compound, symmetry, system, method, result, measured
MgZn₂O₃, Cc, -, HSE06 hybrid DFT, formation enthalpy -1.94 eV per atom, -
Ti₃Hg₂C₂, R3̄m, -, r2SCAN meta-GGA, formation enthalpy -0.70 eV per atom, -
Ca5Ag12CdTe12, C2/m, -, HSEsol, magnetic moment per atom 0.00 Bohr magnetons per atom, -
CdPd₂Te₆, R3̄, -, r²SCAN+rVV10, volume per atom 26.0 Å^3/atom, -
Mn₅Ge₂Si, Cmcm, -, r2SCAN meta-GGA, theoretical density 6.90 g/cm³; formation energy ΔE_cp relative to the most competing phases 4 meV atom⁻¹; atomisation energy per atom 3.82 eV per atom; Fermi-level density of states 0.38 per eV per atom, -
MgHf₂N₃, Pnma, -, r2SCAN meta-GGA, theoretical density 10.46 g/cm³; formation energy ΔE_cp relative to the most competing phases 5 meV atom⁻¹; atomisation energy per atom 6.57 eV per atom; Fermi-level density of states 0.15 per eV per atom, -
Ta₂PtC, P6₃/mmc, -, r2SCAN meta-GGA, formation enthalpy -0.67 eV per atom, -
Ba₂InSb₂F, P2₁2₁2₁, (100) surface, r²SCAN+rVV10, E_surf 0.70 J m⁻², -
ordered Mg₀.₅Zn₀.₅O, R3̄m, -, r2SCAN meta-GGA, bulk modulus B 179 GPa, -
MgZn2Cl6, Pmmn, -, r²SCAN+rVV10, bulk modulus B 20 GPa, -
Ga3Al5Ge6SiAs9, Cm, (010) surface, r2SCAN meta-GGA, ΔE_ads of undissociated NH₃ at the r²SCAN level -1.64 eV, -
LiCoSi₂O₆, C2/c, "(111̄) surface, without spin polarization", r2SCAN meta-GGA, E_surf 1.54 J m⁻², -
copper selenate, P1̄, -, r²SCAN+U+rVV10, volume per atom 13.5 Å^3/atom, -
NbGa₂Al, I4̄m2, -, r2SCAN meta-GGA, formation enthalpy -0.42 eV per atom, -
ternary skutterudite Rh2Ge3Se3, R-3, (10-11) surface, r2SCAN meta-GGA, work function 4.79 eV, -
C14 MgZn₂, -, -, DFT (PBEsol), modulus of elasticity in shear 37 GPa; Young modulus 95 GPa, "shear modulus = 32.6 GPa (single crystal, Hill average of measured single-crystal elastic constants), Young's modulus = 68.65 GPa (hexagonal Laves, polycrystal)"
BaTaNiSe₃, Cmcm, -, r²SCAN+rVV10, volume per atom 21.9 Å^3/atom, -
LaYN₂, P4/nmm, -, r²SCAN+rVV10, modulus of elasticity in shear 73 GPa; Young modulus 185 GPa, -
pyrite-type osmium ditelluride, -, -, r²SCAN+rVV10, modulus of elasticity in shear 101 GPa; Young modulus 245 GPa, -
yttrium orthovanadate, I4₁/amd, -, DD-RSH-CAM with spin-orbit coupling, computed difference between the lowest direct and fundamental band gaps (E_dir − E_g) in DD-RSH-CAM 0.00 eV, -
VCoGe, Pnma, -, r2SCAN meta-GGA, theoretical density 7.79 g/cm³; atomisation energy per atom 4.70 eV per atom; Fermi-level density of states 0.249 per eV per atom, -
TiFeCoSi, R3̄m, -, r2SCAN meta-GGA, theoretical density 6.86 g/cm³; formation energy ΔE_cp relative to the most competing phases 35 meV atom⁻¹; atomisation energy per atom 5.26 eV per atom; Fermi-level density of states 0.23 per eV per atom, -
Sr₄La₂Bi₂Zn₃NiTa₄O₂₄, P1̄, -, HSE06 hybrid DFT, computed band gap 4.69 eV, -
ordered Sn₀.₁Si₀.₉, I4̄, (110) surface, r2SCAN meta-GGA, E_surf 1.42 J m⁻², -
BaPtSb, P63/mmc, -, r2SCAN meta-GGA, volume per atom 29.8 Å^3/atom, -
Na₃Ge₃TaSi₂O₁₄, P1, -, HSE06 hybrid DFT, computed band gap 5.70 eV, -
HfW₂O₂Se₄, P3̄m1, -, r²SCAN+rVV10, theoretical density 9.01 g/cm³; formation energy ΔE_cp relative to the most competing phases 113 meV atom⁻¹; atomisation energy per atom 6.02 eV per atom, -
InBrCl₂, Fddd, -, r²SCAN+rVV10, formation enthalpy -1.30 eV per atom, -
CuGaSiTe₄, I4̄, "(100) surface, slab: large", the study of adsorption in HSE06 (starting from r²SCAN+rVV10's structures), HSE06 adsorption energy of CO -0.60 eV, -
W₂NiRhB₂, Pmn2₁, -, r2SCAN meta-GGA, computed band gap 0.00 eV, -
TaPd₃, P6₃/mmc, (202̄1) surface, DFT-LDA, work function 5.21 eV, -
zirconium dichloride, P1̄, -, r²SCAN+rVV10, theoretical density 3.80 g/cm³; formation energy ΔE_cp relative to the most competing phases 77 meV atom⁻¹; atomisation energy per atom 4.83 eV per atom, -